Calculated properties

With PBEsol, we obtain for PdPtSi in Pm, #6 a cell volume per atom of 14.1 Å³/atom.
Calculations on Zn2SnGeO6 in R3, #146 with PBE yield a cell parameter a of 5.222 Å and a c-axis lattice parameter of 13.77 Å.
With revPBE+D3, we obtain for a (110)-oriented cubic cesium iodide surface (d_slab = 9.9 Å) (remark: doubtful: it includes the strain energy of another functional's geometry) a specific surface energy of 0.25 J m⁻².
With PBEsol+D3(BJ), we obtain for InGa4Al3Sb8 in Pm, #6 (remark: doubtful: it includes the strain energy of another functional's geometry) an enthalpy of formation of -0.03 eV per atom.
Calculations on the (101) surface of SrNi2As2 in I4/mmm (3.9 Å film) with PBE yield an ionization potential of 4.62 eV.
Calculations on Cu2Al3 in C2/m with PET-MAD-S 1.6 (machine-learned potential) yield a cell volume per atom of 13.8 Å³/atom.
With PET-OMAD-S (machine-learned potential), we obtain for Li4BaN2 in I41/amd, #141 an incompressibility of 51 GPa.
With PBE+D3(BJ), we obtain for an Al substitutional on Sn (AlSn) in tetragonal tin monoxide (doped at 1 in 16, biaxially strained by -0.75% in the (001) plane) a DOS within ~0.4 eV of EF of 0.089 states/eV per atom.
With revTPSS, we obtain for the (010) surface of InAl2AsSb2 in Cm (8.7 Å film) an electron affinity χ of 3.99 eV.
Calculations on a (11-20)-oriented ordered Sn0.25Si0.25Ge0.5 surface in P3m1, #156 (8.2 Å film with H-terminated surfaces) with LDA yield an ionization potential of 4.80 eV.
Calculations on VNbO4 in I41md, #109 with SevenNet-l3i5 (machine-learned potential) yield an elastic constant C44 of 41.58 GPa and a Poisson's ratio (Voigt–Reuss–Hill average) of 0.354.
Calculations on zinc-blende gallium arsenide in F-43m, #216 with PBE yield a cell volume per atom of 24.0 Å³/atom. When it is measured, the volume is 22.59 Å³/atom (diffraction).
Calculations on L10 NiFe in P4/mmm with r2SCAN yield a net spin moment of 1.74 μB/atom. When Fe0.5Ni0.5 (alloy, Fm-3m) is measured, the saturation moment per atom is 1.69 μB (experimental value quoted from Swartzendruber et al.).
With PET-OMat-S (machine-learned potential), we obtain for In2GaAlSb3As in Pmm2, #25 an incompressibility of 44 GPa.
With LDA, we obtain for CdSnI3Br in Cm, #8 a mh* (harmonic average over directions) of 0.935 m_e.
Calculations on the (110) surface of TiTaSi4 in C2/m (3.4 Å film) with r2SCAN yield a DOS within ~0.2 eV of EF of 0.647 states/eV per atom.
With PBE, we obtain for L12 Pd3Sn a cell parameter a of 4.039 Å. Measurements on it find a = 3.978 Å (296 K, powder XRD).
With WC, we obtain for Pb3Zr2TiO9 in P3m1, #156 (remark: doubtful: it includes the strain energy of another functional's geometry) an enthalpy of formation of -2.48 eV per atom.
Calculations on neutral H at an interstitial site (H_i) in Ru3MnO8 in C2/m, #12 (24 atoms/cell) with PBE yield a maximum change in position of a host atom of 0.274 Å.
Calculations on a two-dimensional crystal of SnGeS2Se2 in Pm, #6 (2L) with HSE06@PBE (remark: doubtful) yield an electron affinity χ of 5.80 eV.
With r2SCAN, we obtain for the (010) surface of GaAl2As3 in Imm2 (18.3 Å film) an electron affinity χ of 4.12 eV.
Calculations on Al4PAs2Sb in P-42m with GFN1-xTB (tight binding) yield a cell volume per atom of 22.4 Å³/atom.
Calculations on a (100)-oriented ordered Hf0.5Ti0.5O2 surface in Pmn21, #31 (d_slab = 5.8 Å) with PBEsol+U (remark: doubtful: it includes the strain energy of another functional's geometry) yield a specific surface energy of 0.48 J m⁻².
With PBEsol, we obtain for a Ga substitutional on Mo (GaMo) in TaMoS2Te2 in P-6m2, #187 (substituted fraction x = 1/4) a DOS within ~0.4 eV of EF of 0.708 states/eV per atom.